hybrid DFT (HSE06) predicts that rhombohedral Zn4Ti3Ge3O16 (space group R32) has a volume per atom of 11.1 Å^3/atom.

DFT (r2SCAN) predicts that antifluorite dimagnesium stannide (space group Fm-3m) has a magnetic moment of 0.00 Bohr magnetons per atom.

DFT (r2SCAN) gives hexagonal Hf2GeB2 (space group P-6m2) a volume per atom of 13.4 Å^3/atom.

r2SCAN+U gives AlTiO3 (space group P-1) a bulk modulus of 226 GPa.

DFT (r2SCAN) predicts that cubic Sc3Ni6Al2 (space group Im-3m) has a volume per atom of 14.2 Å^3/atom.

r2SCAN+rVV10 predicts that tetragonal BaLaYSnOS (space group P4/mmm) has a volume per atom of 26.9 Å^3/atom.

HSE06 with spin-orbit coupling predicts that tetragonal Mg2ZnP2 (space group I-42d) has a difference between the direct and fundamental band gaps (HSE06+SOC) of 0.00 eV and a HSE06 energy gap without minus with spin-orbit interaction of 0.00 eV.

r2SCAN+rVV10 gives a (001) slab of tetragonal Ba2HgSe2 (space group P4_2/mcm) an E_surf of 0.22 J m⁻².

DFT (r2SCAN) predicts that a (110) slab of tetragonal AcNi2B2C (space group I4/mmm) (spin polarization neglected) has an E_surf of 1.20 J m⁻².

r2SCAN+rVV10 gives orthorhombic Hg3Zn3Se4S2 (space group Fdd2) a volume per atom of 24.3 Å^3/atom.

DFT (r2SCAN) gives a (100) slab of monoclinic Mg3Al2N4 (space group C2/c) an E_surf of 1.24 J m⁻².

DFT (r2SCAN) gives TaRe24Ga4 (space group I-43m) a bulk modulus of 328 GPa.

G₀W₀@r2SCAN (with r2SCAN's spin-orbit coupling added) predicts that tetragonal CdZn2SiAs2S2 (space group P-4m2) has a calculated G0W0+SOC direct band gap of 1.43 eV and a calculated minimum direct gap minus fundamental gap from G0W0 with spin-orbit coupling of 0.00 eV.

r2SCAN+rVV10 gives monoclinic VSbO5 (space group C2/c) a volume per atom of 14.1 Å^3/atom.

DFT (r2SCAN) predicts that tetragonal LaYPd5Si2 (space group P4/mmm) has a formation energy of -0.95 eV atom⁻¹.

DFT (r2SCAN) gives orthorhombic CsSc2Zr2N5 (space group Cmmm) a calculated VBM–CBM gap of 0.95 eV.

DFT (r2SCAN) gives rhombohedral Mg24Pt15Zn10 (space group R3m) a magnetic moment of 0.00 Bohr magnetons per atom.

DFT (r2SCAN) gives a (11-22) slab of hexagonal Er2RhSi3 (space group P6_3/mmc) an E_surf of 1.53 J m⁻².

DFT (r2SCAN) gives the H_{i} defect in monoclinic La2Pd (space group C2/m) an Eb of one added H atom of 0.98 eV, a volume occupied by a single inserted H atom of 3.9 Å³ and a change in total magnetic moment of the cell on adding one H atom of -0.60 μ_B.

DFT (r2SCAN) gives Nb5Te (space group Cmmm) a magnetic moment of 0.00 Bohr magnetons per atom.

hybrid DFT (HSE06) predicts that triclinic ordered In0.2Ga0.7Al0.1As (space group P1) has a calculated minimum direct band gap of 1.33 eV and a calculated Eg^SOC of 1.21 eV.

r2SCAN+rVV10 predicts that orthorhombic In2Se5 (space group P2_12_12_1) has a magnetic moment of 0.00 Bohr magnetons per atom.

r2SCANh predicts that Ca3Ga3TaSi2O14 (space group P321) has a formation energy of -2.93 eV atom⁻¹.

DFT (r2SCAN) predicts that Zr2Sb2N (space group P-3m1) has a shear modulus μ of 25 GPa and a Young modulus of 63 GPa.

DFT (r2SCAN) gives hexagonal Mo2GeC (space group P6_3/mmc) a bulk modulus of 227 GPa.

DFT (r2SCAN) predicts that monoclinic ordered TlGaSe0.5S1.5 (space group C2/c) has a shear modulus μ of 11 GPa and a Young modulus of 30 GPa.

DFT (r2SCAN) predicts that fluorite-type CuAl2 (space group Fm-3m) has a bulk modulus of 108 GPa. In the lab, CuAl2 (I4/mcm) shows a bulk modulus of 117 GPa (powder, equation of state fit).

DFT (r2SCAN) predicts that monoclinic Hf2TiSnO8 (space group P2) has a volume per atom of 11.6 Å^3/atom.

DFT-PBEsol gives a (310) slab of tetragonal ScTi2Ru4Bi (space group I4/mmm) an E_surf of 2.09 J m⁻².

DFT (r2SCAN) predicts that cubic Ba2HfTaO6 (space group Fm-3m) has a calculated density of 8.59 g cm⁻³, an energy relative to the most stable decomposition products of 37 meV/atom, a cohesive energy of the solid of 6.93 eV atom⁻¹ and a N(EF) of 0.21 per eV per atom.

DFT (r2SCAN) predicts that MnOs2 (space group Cmcm) has a magnetic moment of 0.00 Bohr magnetons per atom.

hybrid DFT (HSE06) gives orthorhombic KPbF3 (space group Pnma) a formation energy of -2.55 eV atom⁻¹.